Computed values

FeGe2 (space group I4/mcm, tetragonal), (101) facet, slab: large; RPBE; adsorption energy of atomic hydrogen at the GGA-RPBE level: 0.08 eV; adsorption energy of atomic nitrogen at the GGA-RPBE level: 0.91 eV; DFT-RPBE ΔΔE_ads(H − N): -0.825 eV
Ti2B3 (space group Cmcm), (010) surface; r²SCAN; workfunction: 3.8 eV
ScMn6Ge6 (space group P6/mmm, hexagonal); r²SCAN; highest magnetic moment on any atom: 2.43 μ_B; net magnetization: 0.00 T; magnitude of the spin polarization at the Fermi level: 0.00 %; lowest energy among non-FM spin configurations, referenced to FM: -15 meV per magnetic atom; vs experimental value: ordered moment = 2.12 μB (for Mn, 1.5 K, neutron powder diffraction)
Ti5Si3 (space group P63/mcm); PBEsol; average vacancy-set energy: 2.62 eV